Compound  Space group  System  Theory  Remark  Result  expt.
rutile GeO2  P42/mnm  (100) surface, 4.5 Å film  PBE  -  nearest-neighbor distance averaged over all atoms 1.837 Å; z_max − z_min of the slab's atomic positions 4.169 Å; separation of the closest pair of atoms 1.835 Å  -
tetragonal Ti₂Ag(001) slab  I4/mmm, no. 139  17.9 Å film  LDA  -  density of states within about 0.2 eV of the Fermi energy 1.284 states/eV per atom  -
monoclinic Cd₂Al₄Se₃S₅  Cm, no. 8  -  PBE+D3(BJ)  doubtful: it includes the strain energy of another functional's geometry  mixing enthalpy with respect to I41/amd CdAl₂S₄ and I41/amd CdAl₂Se₄ 13.02 meV/atom  -
monoclinic InAl₂GaSe₆  Cm, no. 8  nanosheet, 1 layer  PBE+D3  doubtful  IP 5.68 eV  -
hexagonal HfC  P6₃/mmc, no. 194  -  PBE  -  lattice parameter along the a axis 3.850 Å; unit-cell parameter c 4.633 Å  -
MgZnSi2O6  R3  neutral Mg vacancy, 40-atom cell, from the pure elements  PBEsol  -  defect formation energy 8.70 eV  -
α-GeSe  Pnma  sheet, 2 layers  HSE06@PBE  -  calculated minimum vertical band gap 1.457 eV  GeSe (Pnma): smallest direct gap = 1.52 eV (nanostructure, 4 layers, diffuse reflectance)
GeBi₂S₂Te₂  -  Br_S (6-fold site) in a sheet, 1 in 8  PBE  doubtful  work function 4.73 eV  -
orthorhombic SnSi₂Ge₃  Imm2, no. 44  -  PET-OMAD-S (machine-learned potential)  -  E_f 0.04 eV/atom  -
AlB2-type MgB₂  -  -  r²SCAN  doubtful: it includes the strain energy of another functional's geometry  E_f -0.19 eV/atom  formation enthalpy = -0.178 eV/atom (calorimetry)
tetragonal BaTeS₂(100) slab  P-42₁m, no. 113  14.4 Å film  PBE  doubtful: it includes the strain energy of another functional's geometry  surface formation energy 0.31 J/m2  -
L10 NiFe  P4/mmm  (101) surface, 6.2 Å film  r²SCAN+rVV10  -  work function 4.98 eV  -
orthorhombic SnSiO₄(100) slab  Pmn2₁, no. 31  7.5 Å film  PBE  -  EA 6.00 eV  -
monoclinic Al₃InP₂AsSb  Pm, no. 6  -  PBEsol  -  E_f -0.30 eV/atom  -
rhombohedral InGaSSe  R3m, no. 160  -  PBE+D3(BJ)  -  lattice parameter along the a axis 3.819 Å; unit-cell parameter c 23.94 Å; calculated density 4.870 g/cm^3; nearest-neighbor distance averaged over all atoms 2.507 Å; mean layer spacing 7.979 Å  -
Cd5Se2Te3  I-4m2  (100) surface, 4.5 Å film  PBEsol+D3  doubtful: it includes the strain energy of another functional's geometry  surface formation energy 0.41 J/m2  -
hexagonal Ge₃Si₃N₈  P-6, no. 174  v_N (q = 0) (next to 3 Ge), 28-atom cell  LDA  -  net spin magnetic moment per cell 1 μ_B; largest local spin magnetic moment μ_spin 0.125 μ_B  -
6H-SiC  P6₃mc, no. 186  -  PBEsol  -  lattice parameter along the a axis 3.081 Å; unit-cell parameter c 15.12 Å  a = 3.082, c = 15.112 Å (6H)
orthorhombic ZrTiSi₄  Amm2, no. 38  -  PBEsol  -  density of states within about 0.4 eV of the Fermi energy 0.271 states/eV per atom  -
1T-TaSe2  P-3m1  P substituting for Se, under -2.25% of biaxial strain in the (0001) plane, 25% P  PBE+D3(BJ)  -  lattice parameter along the a axis 3.361 Å; unit-cell parameter c 5.970 Å; average distance from the impurity site to the 3 nearest atoms 2.467 Å; ΔV_atom/V_atom -4.125 %  -
cubic FeAg₃  Pm-3m, no. 221  -  LDA  not the ground state  density of states within about 0.4 eV of the Fermi energy 1.290 states/eV per atom; electron spin polarization in an energy window around EF -79.39 %; largest local spin magnetic moment μ_spin 3.037 μ_B  -
hexagonal diamond (C)  -  (0001) surface, 6.2 Å film, hydrogen-capped  HSE06@PBE  -  EA 0.76 eV  -
tetragonal SnO  -  In_Sn, 25% In  r²SCAN+D3(BJ)  -  lattice parameter along the a axis 3.754 Å; unit-cell parameter c 4.647 Å; average distance from the impurity site to the 4 nearest atoms 2.257 Å; ΔV_atom/V_atom -4.976 %  -
PbSnS2  Amm2  sheet, 3 layers  r²SCAN+rVV10  doubtful  IP 2.81 eV  -